According to rSCAN, RuTeTi [F-43m, no. 216] (+1.5% biaxial strain parallel to (111)) has a volume of 19.2 A^3/atom. According to PBEsol, Al2As4Ga3InP2 [P1, no. 1] (+1% strain applied along the [100] axis) has a maximum first-shell bond length around arsenic of 2.606 angstrom and a mean lateral strain ε_lat of -0.247 %. At the PBE level, CaCu3O12Sn4 [Im-3, no. 204] (cell parameters taken from CaCu3Ru4O12) shows a highest spin magnetic moment among all atomic sites of 0.593 μ_B. According to PET-OMat-S (machine-learned potential), PtNi3Ge2Si2 [Pm] has a volume of 13.7 A^3/atom. According to PBE+U, Cr2SeO6 [P42/mnm] has a cell parameter a of 4.539 angstrom and a cell length c of 8.877 angstrom. At the PBE level, platinum [Fm-3m, no. 225] shows a K0 of 250 GPa. In experiments on Pt (Fm-3m), the bulk modulus is 278.3 GPa (298 K, isothermal). According to LDA, barium metaantimonate [P-31m, no. 162] (-3.6% biaxial strain parallel to (11-20)) has a mean electronic dielectric constant ε∞ of 3.624 and a polarization-averaged long-wavelength refractive index of 1.904. According to PBEsol, B27 titanium monosilicide (+1.6% strain applied along the [001] axis) has a cell parameter a of 6.429 angstrom, a b-axis lattice constant of 3.611 angstrom, a cell length c of 5.044 angstrom, a D_calc of 4.308 g/cm³, a mean nearest-neighbour distance of 2.476 angstrom and a smallest first-neighbour distance of titanium of 2.556 angstrom. In experiments on TiSi (Pnma), a = 6.55, b = 3.64, c = 4.99 Å (published cell of synthetic TiSi, on the paper's own axes). In experiments on unstrained TiSi (FeB type, Pnma), the density is 4.34 g/cm³. At the PBEsol level, Bi2GeSe2Te2 [I-4m2, no. 119] shows a volume of 30.1 A^3/atom. At the rSCAN level, Zn2AsBr [R-3m] (remark: doubtful: it includes the strain energy of another functional's geometry) shows an E_f of -0.35 eV per atom. At the r²SCAN level, an atomically thin sheet of SeTeZr (+1% in-plane uniaxial strain perpendicular to the shortest lattice vector) shows an electron work function of 4.92 eV. At the r²SCAN level, N6Nb5Ta [P-62m, no. 189] (+0.8% biaxial strain parallel to (0001)) shows a DOS within ~0.4 eV of EF of 0.185 states/eV per atom.